{"compound": "Ba₂In₂O₅ (barium indate)", "space_group": "Ima2, no. 46", "method": "vdW-DF3-opt2", "computed Eg [eV]": 0.9, "experimental value": "optical gap 2.94 eV (at an unstated temperature, by diffuse reflectance spectroscopy, on a polycrystal)"}
{"compound": "PbAl2ZrO6", "space_group": "P-3m1", "method": "r2SCAN meta-GGA", "atomic volume [A^3/atom]": 12}